Calculated properties

crystal & symmetry & system & lab value & functional & remark & result \\
\hline
MgIr8 & I4/mmm & (100) surface, 8.2 Å film & - & PBEsol & - & calculated band gap 0.00 eV \\
stannite-type Cu₂HgSnTe₄ & - & - & - & revTPSS & doubtful: it includes the strain energy of another functional's geometry & energy of formation -0.06 eV/atom \\
Sr$_{3}$MgO & No. 221 & neutral vacant O site, 40-atom cell & - & r2SCAN & - & mean outward shift of the defect site's first shell of neighbours 0.175 Å; largest shift of a host atom 0.175 Å \\
Ta$_{2}$Au & No. 69 & - & - & HSE03 & - & density of states within about 0.4 eV of the Fermi level 0.562 states/eV per atom \\
Sc2TaNbGe2 & P-4m2 & (001) surface, 14.7 Å film & - & PBEsol & - & density of states within about 0.2 eV of the Fermi level 0.873 states/eV per atom \\
BaB$_{2}$PbO$_{6}$ & No. 148 & P dopant on an O site, 1 in 24 & - & SevenNet-l3i5+D3(BJ) (machine-learned potential) & - & substitution energy 4.83 eV \\
YAg$_{2}$Si$_{2}$ & No. 139 & Ca dopant on an Y site, 1 in 5 & - & r2SCAN & - & density of states within about 0.4 eV of the Fermi level 0.221 states/eV per atom \\
AlBiS$_{2}$ & No. 166 & - & - & HSE06 & - & calculated band gap 0.00 eV \\
Ga$_{2}$AlP$_{2}$Sb & No. 8 & - & - & LDA & doubtful: it includes the strain energy of another functional's geometry & energy of formation -0.32 eV/atom \\
Sc3Pd2Zn & P4/mmm & - & - & HSE06 & - & calculated band gap 0.00 eV \\
NbCu$_{2}$ & No. 194 & - & - & HSE06 & - & calculated band gap 0.00 eV \\
Sr5CaSn10 & Amm2 & - & - & SevenNet-0 (machine-learned potential) & - & energy of formation -0.60 eV/atom \\
CuBiO$_{2}$ & No. 71 & P dopant on an O site, 1 in 16 & - & SevenNet-0 (machine-learned potential) & - & substitution energy 3.27 eV \\
MgZn$_{2}$CoF$_{8}$ & No. 2 & - & - & r2SCAN+rVV10 & - & largest spin moment on one atom 2.767 μB \\
PtPd$_{8}$ & No. 139 & neutral B interstitial defect, 27-atom cell, Pd-rich & - & MACE-MPA-0 (machine-learned potential) & - & defect formation energy -0.92 eV \\
FeIr$_{2}$ & No. 164 & (11$\bar{2}$0) face, 6.7 Å film & - & r2SCAN & - & net moment 1.17 μB/atom \\
Sc$_{2}$GeTe$_{4}$ & No. 119 & - & - & PBEsol & - & lowest optical phonon at the zone centre (negative if imaginary) 11.23 cm⁻¹ \\
zinc orthovanadate & No. 64 & As dopant on a Zn site (site 1 of 2), 1 in 6 & - & LDA+U & - & net spin moment of the cell 1 μB; largest spin moment on one atom 0.962 μB \\
Sc$_{3}$ZrO$_{6}$ & No. 11 & neutral vacant O site (site 4 of 6), 40-atom cell & - & LDA & - & density of states within about 0.4 eV of the Fermi level 0.129 states/eV per atom \\
MgCd2SnO4 & Amm2 & - & - & MS1 & doubtful: a label or description may not fit the structure that was computed & calculated widest gap near the Fermi level 0.687 eV \\
tetragonal lanthanum vanadate & No. 141 & Au dopant on a vanadium site, 1 in 6 & undoped LaVO4 (monoclinic monazite, P21/c): band gap 3.5 eV (powder) & mBEEF & doubtful & calculated widest gap near the Fermi level 1.178 eV \\
BaSnO3 & Imma & Ga substituting for Sn, 1 in 6 & undoped BaSnO3 (perovskite, Pm-3m): band gap 3.1 eV & HSE06 & - & calculated widest gap near the Fermi level 2.300 eV; calculated gap between filled and empty levels 0.000 eV \\
CsMnF4 & P4/n & neutral Mn vacancy, 24-atom cell, from the pure elements & - & r2SCAN+rVV10 & doubtful: the cell, or its vacuum, may be too small for this result & defect formation energy 8.66 eV \\
2H-silicon carbide & - & Se dopant on a Si site, 1 in 18 & - & WC & doubtful: it includes the strain energy of another functional's geometry & substitution energy 5.87 eV \\